{"compound": "Ge2Si", "space_group": "C2/m", "system": "external pressure of 4 GPa", "method": "DFT (PBE)", "remark": "without LO-TO splitting", "highest phonon wavenumber at q = 0 (without LO–TO splitting) [cm^-1]": 479}
{"compound": "Cs3NbAl2B3", "space_group": "P-62m", "system": "keeping the Cs3NbAl2C3 lattice", "method": "DFT (PBE)", "average DOS within approximately ±0.2 eV of the Fermi level [states/eV per atom]": 0.937}
{"compound": "ZrPtCo5Ge6", "space_group": "Cmm2", "method": "DFT (PBEsol)", "formation energy [eV atom⁻¹]": -0.38}
{"compound": "LuAl2GaO6", "space_group": "R3", "method": "r2SCAN meta-GGA", "harmonic average of the effective mass of holes over crystal directions [mₑ]": 3.184}
{"compound": "HfMnSi2", "space_group": "Pmn2_1", "method": "DFT (PBEsol)", "mean atomic volume [A^3/atom]": 14.1}
{"compound": "rock-salt ZrC", "space_group": "Fm-3m", "method": "DFT (PBE)", "average DOS within approximately ±0.2 eV of the Fermi level [states/eV per atom]": 0.153, "average electron speed at the Fermi level [10⁵ m/s]": 5.577}
{"compound": "Mg2PbSbBr3", "space_group": "P4/mmm", "method": "DFT-LDA", "cell parameter a [Å]": 5.762, "c [Å]": 5.968, "ρ [g/cm^3]": 5.173, "⟨dNN⟩ [Å]": 2.881, "d_min(Mg–first shell) [Å]": 2.881, "maximum first-shell Mg–neighbour separation r_max [Å]": 2.984}
{"compound": "Nb2O5", "space_group": "I4/mmm", "experimental value": "Nb2O5 (orthorhombic, Pbam): band gap 3.5 eV", "method": "revPBE", "computed Eg (direct) [eV]": 1.114}
{"compound": "nitratine (NaNO3)", "space_group": "R-3c", "system": "at 2 GPa", "method": "DFT-LDA", "electron effective mass [mₑ]": 2.48}
{"compound": "Gd2AlGe3", "space_group": "Pnma", "method": "PBE+U", "largest local spin magnetic moment μ_spin [μB]": 6.950}
{"compound": "Al4AsPSb2", "space_group": "Pm", "system": "external pressure of 1.5 GPa", "method": "DFT (PBE)", "remark": "doubtful", "direction-averaged optical dielectric constant": 10.63, "n∞ (orientational average)": 3.261}
{"compound": "InS", "space_group": "Pnnm", "experimental value": "formation enthalpy -140.6 kJ/mol (298 K)", "method": "DFT (PBE)", "formation energy [eV atom⁻¹]": -0.50}
{"compound": "GaIn2N3", "space_group": "P3m1", "method": "DFT (PBEsol)", "mean atomic volume [A^3/atom]": 14.1}
{"compound": "MoS2", "system": "atomically thin sheet, keeping the MoSe2 lattice", "method": "DFT (PBE)", "E_vac − E_CBM [eV]": 4.93}
{"compound": "wurtzite ZnO", "space_group": "P63mc", "experimental value": "shear modulus 44.2 GPa, Young's modulus 123.5 GPa (polycrystal, 298 K), Poisson's ratio 0.351 (ceramic, 298 K, 0.5% porosity), longitudinal speed of sound 6.4 km/s (zincite)", "method": "PBE+D3(BJ)", "modulus of rigidity (Hill average) [GPa]": 38.97, "modulus of elasticity (Hill average) [GPa]": 106.8, "total energy per atom referenced to the zinc-blende (B3) structure [meV per atom]": -6.39, "Poisson's ratio (Hill)": 0.370, "polycrystalline longitudinal sound velocity [km s⁻¹]": 5.811}
{"compound": "LaTaO4", "space_group": "P-4m2", "experimental value": "LaTaO4 (Cmc21): volume 13.63 Å³/atom (diffraction)", "method": "PET-OMAD-S (machine-learned potential)", "mean atomic volume [A^3/atom]": 12.6}
{"compound": "defect chalcopyrite CdAl2Te4", "system": "uniaxial strain ε = +2% along [100]", "method": "MACE-MPA-0 (machine-learned potential)", "E(ε) − E(0) [meV per atom]": 1.134, "axial stress under uniaxial loading (tensile positive) [GPa]": 0.535}
{"compound": "GaAl2As3", "space_group": "P3m1", "method": "HSE06@PBE", "computed energy band gap [eV]": 1.67}
{"compound": "TiCoAgAl", "space_group": "P4mm", "system": "-2.4% biaxial strain in the (001) plane", "method": "DFT (PBEsol)", "εzz (z normal to the (001) plane) [%]": 3.742}
{"compound": "In2BiSe4", "space_group": "P4/nnc", "method": "MS2", "remark": "doubtful: it includes the strain energy of another functional's geometry", "formation energy [eV atom⁻¹]": -0.48}
{"compound": "HfPdSi", "space_group": "Pnma", "experimental value": "volume 16.05 Å³/atom (diffraction)", "method": "DFT (PBE)", "mean atomic volume [A^3/atom]": 16.3}
{"compound": "SnGeS2", "space_group": "R-3m", "method": "DFT (PBEsol)", "mean atomic volume [A^3/atom]": 21.3}
{"compound": "Mg2ZrVS6", "space_group": "R3", "method": "PET-OMat-S (machine-learned potential)", "mean atomic volume [A^3/atom]": 20.0}
{"compound": "ScCu2GaO4", "space_group": "P312", "method": "DFT-LDA", "harmonic average of the effective mass of holes over crystal directions [mₑ]": 3.077}
{"compound": "Nb3AsP2", "space_group": "C2", "method": "r2SCAN meta-GGA", "mean atomic volume [A^3/atom]": 16.5}
{"compound": "Zr2Ni2GeSi3", "space_group": "Pm", "system": "keeping the Ti2Ni2GeSi3 lattice", "method": "DFT (PBE)", "average DOS within approximately ±0.2 eV of the Fermi level [states/eV per atom]": 0.544}
{"compound": "14H-SiC", "system": "biaxial ε∥ = +3%, (10-10) plane", "experimental value": "unstrained SiC (α, P63mc): electron mass 0.6 m_e (averaged effective mass)", "method": "GFN1-xTB (tight binding)", "electron effective mass [mₑ]": 0.65}
{"compound": "InAl3O6", "space_group": "R-3", "system": "R-3 order with 50% unlike pairs", "method": "HSE06@PBE", "computed energy band gap [eV]": 5.21}
{"compound": "PdPtCo2O4", "space_group": "C2/m", "method": "DFT (PBE)", "formation energy [eV atom⁻¹]": -0.86}
{"compound": "SnGeSi2O8", "space_group": "Imm2", "system": "-1% biaxial strain in the (010) plane", "method": "r2SCAN meta-GGA", "harmonic average of the effective mass of holes over crystal directions [mₑ]": 1.360}
{"compound": "Pb3ZrTi2O9", "space_group": "P4/mmm", "method": "DFT (PBEsol)", "computed energy band gap [eV]": 1.61}
{"compound": "MnFePtNi", "space_group": "P4mm", "system": "-2.4% biaxial strain in the (110) plane", "method": "revTPSS", "computed energy band gap [eV]": 0.00}